We ran DFT-PBEsol on Ni3PtCo3 in R3m, No. 160 (-2% [0001] uniaxial strain) and found that its average lateral strain is 0.469 %. When Al2NP in P3m1, No. 156 (-2.4% [1-100] uniaxial strain) is calculated with DFT-PBE, the length of lattice vector a is 3.432 Å, the cell length c is 5.822 Å, the mass density is 2.724 g/cc, the average distance from each atom to its closest neighbor is 2.025 Å, the shortest P–neighbor distance in the first coordination shell is 2.255 Å and the longest center-to-vertex distance in the P coordination polyhedron is 2.375 Å. We ran r2SCAN+rVV10+SOC on PbSe in Cmcm, No. 63 and found that its average volume per atom is 28.4 Å³/atom. Experimentally, PbSe (Fm-3m) has a volume of 28.45 Å³/atom (120 K, diffraction). When VTa5C4 in P-3m1, No. 164 is calculated with PET-OMat-S (machine-learned potential), the frequency of the lowest Γ-point optical mode (negative values denote imaginary frequencies) is -59.55 cm^-1. We ran SevenNet-0 (machine-learned potential) on CrCl2 in Pnn2, No. 34 (-0.8% (001) biaxial strain) and found that its average volume per atom is 24.5 Å³/atom. When unstrained CrCl2 (Pnnm) is measured, the volume is 23.00 Å³/atom (diffraction). We ran PBE+D3(BJ) on SbGaSeTe2 in R3m, No. 160 and found that its length of lattice vector a is 4.050 Å, its cell length c is 28.54 Å, its mass density is 6.457 g/cc and its average distance from each atom to its closest neighbor is 2.845 Å. We ran MACE-MPA-0+D3(BJ) (machine-learned potential) on ordered Sb2Se1.5Te1.5 in Pm, No. 6 (remark: without LO-TO splitting) and found that its highest-frequency Γ mode without LO–TO splitting is 195 cm^-1. When cubic TiSrO3 (uniaxially strained by +2% along [110], zero transverse strain) is calculated with r2SCAN+rVV10 (remark: without LO-TO splitting), the highest-frequency Γ mode without LO–TO splitting is 531 cm^-1. As measured, unstrained TiSrO3 (cubic perovskite, Pm-3m) has a highest zone-centre phonon of 546 cm⁻¹ (earlier experimental reports).